Task: estimate the DFT (r2SCAN) result for CoNiSi₄ (P4/mmm) (ε = +2% along [001], all other strain components zero).
Answer: calculated bandgap 0.00 eV

Task: estimate the MS2 result for In3Au (Fm-3m) (on the lattice of In3Ga).
Answer: calculated bandgap 0.00 eV

Task: estimate the GLLB-SC result for ordered SnS₁.₂₅Se₀.₇₅ (P3m1).
Answer: calculated bandgap 1.26 eV
In the lab, SnS1.25Se0.75 (alloy, P-3m1) shows an optical gap of 1.71 eV (300 K, piezoreflectance).

Q: What does DFT (r2SCAN) give for Ba₂ScSbO₆ (P4/mmm)?
A: The calculated bandgap is 1.20 eV.
Measurements on Ba2ScSbO6 (Fm-3m) find a band gap of 4.2 eV (powder, diffuse reflectance).